DFT results

Crystal  Space group  Case  experimental value  Method  Remark  Result
BiInSb₂Se₆  Cm  two-dimensional crystal, layer count 2  -  rVV10  doubtful  electron affinity 5.0 eV
ordered Hg₀.₄Zn₀.₆Te(010) surface  Cm  8.8-Å-thick slab  -  HSEsol  -  ionization energy 5.6 eV
Nb₃Ir₄Zn  P4/mmm  point defect Rh_Ir (next to 4 Ir and 8 Nb), 1 of 16 replaced  -  SevenNet-0 (machine-learned potential)  -  substitution energy 0.2 eV
Zr4PN2  Cmcm  neutral P vacancy, 28-atom cell  -  HISS  -  density of states within about 0.4 eV of the Fermi level 0.351 states/eV per atom
La3MnAlS7  P63  Y substituting for La, 1 in 6  -  r²SCAN  not the ground state  net spin moment of the cell 10 μB; largest spin moment on one atom 4.391 μB
pyrite-type ZnO₂(110) surface  -  5.2-Å-thick slab  -  GGA-PBEsol  -  electron affinity 4.1 eV
PtZn  Pmmn  -  PtZn (P4/mmm): volume = 14.40 Å³/atom (diffraction)  r²SCAN+SOC  -  volume 14 Å³ per atom
Ca₂Rh₃Pt  R3̄m  point defect Sr_Ca, 1 of 8 replaced  -  PET-OMat-S (machine-learned potential)  -  substitution energy 0.5 eV
RhPt₂Sn₄(101̄1) surface  R3̄m  3.6-Å-thick slab  -  HSE  doubtful: the k-mesh, or the interpolation on it, may be too coarse  work function 4.4 eV
YInGeS₄  P2₁  -  -  evGW0@PBEsol  -  calculated widest gap near the Fermi level 2.876 eV; calculated gap between filled and empty levels 2.876 eV
Y2ZrIr3  P63/mmc  (10-10) surface, 4.9 Å film  -  HSE  doubtful: it includes the strain energy of another functional's geometry  surface energy 1.9 J/m²
Ni₅AuInCo  Immm  -  -  BEEF-vdW  doubtful: it includes the strain energy of another functional's geometry  energy of mixing from Ni5AuIn2 and Ni5AuCo2 in the I4/mmm structure 49.43 meV/atom
ordered Sn₀.₂Ge₀.₈Se₀.₆Te₀.₄  Cm  point defect V_Se (q = 0) (site 1 of 3), periodic cell with 30 atoms  -  GGA-PBEsol  -  mean outward shift of the defect site's first shell of neighbours -0.137 Å; largest shift of a host atom 0.295 Å
ordered W₀.₂₅Mo₀.₇₅Ru  P6̄m2  -  -  r²SCAN+SOC  doubtful: it includes the strain energy of another functional's geometry  formation energy 0.1 eV per atom
RbKAlF₅  Pmmm  point defect H_F (2-fold site), 1 of 20 replaced  -  HSE  -  lattice constant a 3.700 Å; lattice constant b 5.978 Å; lattice constant c 6.311 Å; mean distance from the doped site to its 2 nearest neighbours 1.782 Å; change in volume per atom -0.559 %
Sr₂SbBr  -  (001)-oriented film, thickness ≈ 10 Å, indexed as {100} in the underlying cubic cell, Bi substituted for the outermost Sb  -  GW (G0W0@r²SCAN)  -  calculated band gap 2.4 eV